{"compound": "CuBS2", "space_group": "P21/c", "method": "HSE06", "calculated direct gap Eg^dir [eV]": 1.83, "observed": "CuBS2 (I-42d): optical gap = 3.61 eV (at an unstated temperature, by diffuse reflectance, on a powder)"}
{"compound": "Mg₃Pd₄P (magnesium palladium phosphide)", "space_group": "P4/nmm", "method": "r²SCAN", "enthalpy of formation [eV/atom]": -0.6}